Q: What does LDA give for ordered Sn0.5Si0.5HfO4 [C2/m, No. 12]?
A: The hole conductivity effective mass (directional harmonic mean) is 1.863 m₀.

Task: estimate the r2SCAN result for TaMoGe2Si2 [Amm2].
Answer: frequency of the lowest Γ-point optical mode (negative values denote imaginary frequencies) 134.1 cm-1

Task: estimate the LDA result for ordered Cd0.25Zn0.75S [Amm2, No. 38] ((001) biaxial strain, ε = +1.6%).
Answer: calculated direct band gap 1.602 eV
Measurements on Cd0.25Zn0.75S (alloy, P63mc) find a band gap of 3.2 eV (film, optical absorption).

Task: estimate the PBEsol result for FeB-type hafnium monosilicide ((100) biaxial strain, ε = +1.5%).
Answer: density of states within about 0.2 eV of the Fermi energy 0.222 states/eV per atom, strain energy per atom 6.560 meV atom⁻¹ and mean in-plane stress σ∥ (positive = tensile) 4.163 GPa

Task: estimate the rev-vdW-DF2 result for PdPtTe3Se [Cm, No. 8].
Answer: volume 24.6 Å3/atom

Q: What does PBEsol give for CuHg2BSe4 [I-4]?
A: The bulk modulus B0 is 69 GPa.

Q: What does BEEF-vdW give for ordered In0.5Ga0.5S0.25Se0.75 [R3m, No. 160]?
A: The formation energy from the elements is -0.54 eV atom⁻¹.

Q: What does HSE06 give for ZnTiO3 (zinc metatitanate) [P-1, No. 2]?
A: The calculated energy band gap is 5.09 eV.
Experimentally, ZnTiO3 (R-3) has a band gap of 3.1 eV.

Task: estimate the PBEsol result for Ga3AlP2N2 [Amm2] (remark: without LO-TO splitting).
Answer: maximum zone-center phonon frequency (no LO-TO splitting) 545 cm-1

Task: estimate the PET-OMAD-S (machine-learned potential) result for BiAg3Te4 [I-42m, No. 121].
Answer: G_VRH 7.02 GPa, aggregate Young's modulus Y (VRH) 19.98 GPa, C11 49.43 GPa, C12 39.75 GPa, C13 40.34 GPa and C33 48.57 GPa

Q: What does PBEsol give for KTlSn2Br6 [R3]?
A: The formation energy from the elements is -1.10 eV atom⁻¹.

Task: estimate the PBEsol result for Zr5NbC6 [P-3m1, No. 164].
Answer: C33 467.4 GPa, C44 193.4 GPa, Poisson's ratio (Voigt–Reuss–Hill average) 0.209, vL (polycrystal) 8.408 km s⁻¹, transverse wave speed cT in a polycrystalline solid 5.098 km s⁻¹ and Debye temperature from elastic constants 724.5 K